{"formula": "KV₄O₁₀", "sg": "Cmcm", "xc": "vdW-DF3-opt2", "remark": "without LO-TO splitting", "top zone-centre optical mode [1/cm]": 1046}
{"formula": "Nb₅Ga₃", "sg": "I4/mcm", "xc": "PBE+D3", "formation energy [eV atom⁻¹]": -0.4, "lab value": "formation enthalpy -212 kJ/mol, or -0.2747 eV/atom (powder, high-temperature direct synthesis calorimetry)"}
{"formula": "alpha-Sr₃(PO₄)₂", "xc": "r²SCAN+D3", "formation energy [eV atom⁻¹]": -3.2, "lab value": "formation enthalpy -980 kcal/mol (298 K)"}
{"formula": "diopside (CaMgSi₂O₆)", "xc": "revPBE", "high-frequency dielectric constant": 2.96}
{"formula": "GaV4S8", "sg": "F-43m", "xc": "DFT (PBEsol)", "a [Å]": 9.508, "lab value": "a = 9.665 Å (295 K, synchrotron powder X-ray diffraction)"}
{"formula": "Ce₇Ni₃", "sg": "P6₃mc", "xc": "vdW-DF-cx", "remark": "it relaxed far from the starting structure", "K0 [GPa]": 61, "lab value": "bulk modulus 24.6 GPa (298 K, isothermal)"}
{"formula": "B2 YAu", "sg": "Pm-3m", "xc": "DFT (PBE)", "formation energy [eV atom⁻¹]": -0.9}
{"formula": "Ca₁₂Al₁₄O₃₃", "sg": "I4̄", "case": "single point on the r2SCAN geometry", "xc": "LAK", "calculated Eg^dir [eV]": 1.91, "lab value": "Ca12Al14O33 (I-43d): band gap 6.5 eV (undoped insulator, to cage conduction band)"}
{"formula": "NH₄Cl phase III", "xc": "PBE+D3", "volume per atom [Å^3/atom]": 9}
{"formula": "CoPdO₂ delafossite", "xc": "vdW-DF3-opt2", "formation energy [eV atom⁻¹]": -1.0}
{"formula": "ZrNiSn half-Heusler", "xc": "r2SCAN meta-GGA", "formation energy [eV atom⁻¹]": -0.8}
{"formula": "half-Heusler HfPdSn", "sg": "F-43m", "xc": "vdW-DF2", "a [Å]": 6.519, "lab value": "a = 6.299 Å (diffraction)"}
{"formula": "szomolnokite (FeSO4·H2O)", "sg": "C2/c", "xc": "revTPSS", "remark": "in its own antiferromagnetic order", "net magnetic moment μ [μB/atom]": 0.0}
{"formula": "monoclinic Li₂CO₃", "xc": "DFT (PBEsol)", "formation energy [eV atom⁻¹]": -2.0, "lab value": "formation enthalpy -1215.9 kJ/mol, or -2.1003 eV/atom (298 K)"}
{"formula": "mullite-type BiMn₂O₅", "xc": "r2SCAN meta-GGA", "K0 [GPa]": 146, "lab value": "bulk modulus 138 GPa (synchrotron powder XRD in diamond anvil cell)"}
{"formula": "Sc₅Pb₃", "sg": "P6₃/mcm", "xc": "PBE0", "volume per atom [Å^3/atom]": 24, "lab value": "volume 23.90 Å³/atom (diffraction)"}
{"formula": "rock-salt RbF", "sg": "Fm-3m", "xc": "LAK", "zone-center transverse-optic mode frequency ωTO [1/cm]": 172, "lab value": "zone-centre TO phonon 156 cm⁻¹ (infrared reflectivity oscillator fit)"}
{"formula": "Tl", "sg": "P63/mmc", "xc": "optB88-vdW", "a [Å]": 3.561, "c-axis length [Å]": 5.604, "lab value": "a = 3.456, c = 5.531 Å (alpha, hcp, 293 K)"}
{"formula": "beta-LiGaO₂", "xc": "DFT (PBE)", "orientation-averaged shear modulus G [GPa]": 47.2, "E (polycrystalline average) [GPa]": 120, "Poisson's ratio (polycrystalline average)": 0.267, "second-order elastic constant C11 [GPa]": 165, "second-order elastic constant C12 [GPa]": 63.9, "second-order elastic constant C13 [GPa]": 48.0}
{"formula": "beta-AgI", "sg": "P63mc", "xc": "HSEsol", "K0 [GPa]": 31, "lab value": "bulk modulus 23.84 GPa (wurtzite, 298 K, adiabatic, Hill average of measured single-crystal constants, ultrasonic pulse)"}
{"formula": "Tl2Ba2CaCu2O8", "sg": "I4/mmm", "xc": "r²SCANh", "spin moment at the Cu site [Bohr magnetons]": 0.60}
{"formula": "K₂Mg(CO₃)₂", "sg": "R3̄m", "xc": "PBE0", "K0 [GPa]": 55, "lab value": "bulk modulus 57 GPa (single crystal, synchrotron single-crystal XRD in a diamond-anvil cell)"}
{"formula": "Cr3Si-type Nb₃Al", "xc": "PBE+D3", "net magnetic moment μ [μB/atom]": 0.0}
{"formula": "fcc Ca", "xc": "HSE06 hybrid DFT", "a [Å]": 5.595, "lab value": "a = 5.588 Å (α, cF4, 298 K)"}
{"formula": "rock-salt AgCl", "sg": "Fm-3m", "case": "on the r2SCAN+rVV10 structure", "xc": "r2SCAN meta-GGA", "remark": "of the electrons alone, at long wavelengths", "n": 2.14, "linear birefringence": 0.000, "lab value": "refractive index 2.0105 (at 1500 nm, 297.05 K)"}
{"formula": "C15 LaRu₂", "xc": "rVV10", "a [Å]": 7.791, "lab value": "a = 7.763 Å (diffraction)"}
{"formula": "FeB-type MnB", "sg": "Pnma", "xc": "vdW-DF2", "net magnetic moment μ [μB/atom]": 0.9, "lab value": "saturation moment per atom 0.96 μB (0 K)"}
{"formula": "Lu", "sg": "P63/mmc", "xc": "vdW-DF-cx", "second-order elastic constant C33 [GPa]": 103, "second-order elastic constant C44 [GPa]": 34.0, "second-order elastic constant C66 [GPa]": 34.9, "lab value": "C33 80.9 GPa (single crystal), C44 26.8 GPa (295 K, measured values compiled by Hearmon), C66 27.1 GPa (hcp, single crystal, 300.1 K)"}
{"formula": "kotoite-type Ni₃(BO₃)₂", "case": "at the r2SCAN+rVV10 geometry", "xc": "HSE06 hybrid DFT", "remark": "on the structure from r²SCAN+rVV10", "high-frequency dielectric constant": 3.63}
{"formula": "LaV₂Al₂₀", "sg": "Fd3̄m", "xc": "r²SCAN+D4", "formation energy [eV atom⁻¹]": -0.2}
{"formula": "Tl4CdI6", "sg": "P4/mnc", "xc": "vdW-DF-cx", "formation energy [eV atom⁻¹]": -0.6}
{"formula": "zinc-blende BeTe", "xc": "r²SCAN+rVV10", "orientation-averaged shear modulus G [GPa]": 42.9, "E (polycrystalline average) [GPa]": 104, "Poisson's ratio (polycrystalline average)": 0.214, "second-order elastic constant C11 [GPa]": 103, "second-order elastic constant C12 [GPa]": 39.9, "second-order elastic constant C13 [GPa]": 39.9, "lab value": "BeTe (F-43m): C11 89 GPa (film, Raman frequencies of folded acoustic phonons)"}